First-principles data

Crystal, Space group, Case, Theory, Remark, Result, lab value
WBC, Pnma, -, r²SCAN, -, mass density 12.78 g/cm^3; formation energy ΔE_cp relative to the most competing phases 329 meV per atom; atomization energy per atom 7.18 eV atom⁻¹; density of states at the Fermi level 0.25 per eV per atom, -
tetragonal CaCo2P2, I4/mmm, -, r²SCAN, -, E_f -0.86 eV atom⁻¹, -
TeO2F2, P21/c, -, r2SCAN+rVV10, -, E_f -1.58 eV atom⁻¹, -
YVSi, P4/nmm, -, r²SCAN, -, largest site-resolved magnetic moment 0.21 Bohr magnetons; saturation magnetization 0.12 T; magnitude of the spin polarisation P at the Fermi energy 35 %; energy change from FM to the most stable non-FM ordering 7 meV per magnetic atom, -
monoclinic LiAlCl4, P21/c, -, PBE0, -, computed energy gap 7.82 eV, -
monoclinic TlAgSe, P21/m, -, r²SCAN, -, magnetic moment 0.00 μB per atom, -
monoclinic CoSi, P21/c, -, "r2SCAN, harmonic", -, "frequency of the lowest-lying optic mode at the Brillouin-zone centre (r²SCAN, imaginary taken as negative) 183 cm-1; maximum Γ-point phonon frequency ω_max (r²SCAN, no non-analytic term correction) 465 cm-1; ω_min at cell-doubling q-points (r2SCAN, negative if imaginary) 136 cm-1; r2SCAN most negative phonon frequency (0 if no imaginary modes) 0 cm-1; highest r2SCAN phonon frequency 482 cm-1; average phonon frequency (r2SCAN) 294 cm-1", "CoSi (P213): highest zone-centre phonon 420 cm⁻¹ (single crystal, infrared reflectivity)"
triclinic Na3MgTaO5, P-1, -, r2SCAN+rVV10, -, G 73 GPa; E 179 GPa, -
trigonal SiB2O5, P3121, -, r2SCAN+rVV10, -, V/N 10.8 Å^3/atom, -
FeAlSb, P3m1, -, r2SCAN+rVV10, the magnetic order is undecided, largest site-resolved magnetic moment 2.94 Bohr magnetons; saturation magnetization 0.45 T; magnitude of the spin polarisation P at the Fermi energy 9 %; energy change from FM to the most stable non-FM ordering 0.0 meV per magnetic atom, -
Rh2Al2Bi, I4/mmm, -, r2SCAN+rVV10, -, E_f -0.71 eV atom⁻¹, -
rhombohedral Na4YTi3Se8, R-3m, -, r²SCAN, -, V/N 22.6 Å^3/atom, -
monoclinic NaRuSiO5, C2/c, -, r²SCAN, -, magnetic moment 0.00 μB per atom, -
triclinic Cu5O4, P-1, -, r2SCAN+U, -, energy change from FM to the most stable non-FM ordering -40 meV per magnetic atom, -
triclinic Sn2SiTe6, P-1, -, r2SCAN+rVV10, -, mass density 5.96 g/cm^3; formation energy ΔE_cp relative to the most competing phases 25 meV per atom; atomization energy per atom 3.12 eV atom⁻¹; density of states at the Fermi level 0.37 per eV per atom, -
cubic Y4Si3, I-43d, spin-unpolarized, r²SCAN, -, E_f -0.83 eV atom⁻¹, -
orthorhombic Y2Ni2O5, Pnma, -, r2SCAN+U, -, E_f -2.64 eV atom⁻¹, -
tetradymite (Bi2Te2S), R-3m, -, rev-vdW-DF2, -, mass density 7.36 g/cm^3; formation energy ΔE_cp relative to the most competing phases -14 meV per atom, "density 7.581 g/cm³ (tetradymite, natural mineral)"
monoclinic AlRuO3, P2/c, -, r²SCAN, -, E_f -2.06 eV atom⁻¹, -
tetragonal Ga16Si, P42/n, spin-unpolarized, r²SCAN, -, E_f 0.07 eV atom⁻¹, -
trigonal KSbTeO6, P312, -, r2SCAN+rVV10, -, E_f -1.54 eV atom⁻¹, -
Ni4Pt3, R3, -, r²SCAN, -, V/N 12.9 Å^3/atom, -
tetragonal Sr2YCrO5, P-421m, -, r2SCAN+U, -, V/N 13.9 Å^3/atom, -
cubic perovskite LaCoO3, -, -, r²SCAN, -, G 141 GPa; E 347 GPa, LaCoO3 (R-3c): Young's modulus 83 GPa (ceramic)
rock-salt MnO, Fm-3m, -, HSE, -, largest site-resolved magnetic moment 4.25 Bohr magnetons; saturation magnetization 0.00 T; energy change from FM to the most stable non-FM ordering -89 meV per magnetic atom, ordered moment 4.79 μB (for Mn)
Ca3ZnCoO6, Cc, -, r2SCAN+U, -, computed energy gap 0.92 eV, -
antipolar orthorhombic ZrO2, -, -, GGA-PBEsol, -, V/N 11.1 Å^3/atom, ZrO2 (P21/c): volume 11.72 Å³/atom (diffraction)
monoclinic Na2Mn2GaTe5, C2, -, r²SCAN, the magnetic order is undecided, magnetic moment 0.90 μB per atom, -
monoclinic BaB3C2N, C2, -, r²SCAN, -, mass density 3.66 g/cm^3; formation energy ΔE_cp relative to the most competing phases -1 meV per atom; atomization energy per atom 6.45 eV atom⁻¹; density of states at the Fermi level 0.06 per eV per atom, -
monoclinic CoZn, P21/m, "double counting: fixed, bands: r2scan, kelvin: 600", r2SCAN+DMFT at 600 K with a fixed double counting, -, "proportion of states on the magnetic ions at the poorer edge of the DMFT band gap, defined as 0 if the gap is absent or set by a broad band 0.00 %", -
rhombohedral La2Th3, R-3m, -, r2SCAN+rVV10, -, V/N 32.8 Å^3/atom, -
orthorhombic MgNi2Bi, Cmcm, -, r2SCAN+rVV10, the magnetic order is undecided, magnetic moment 0.00 μB per atom, -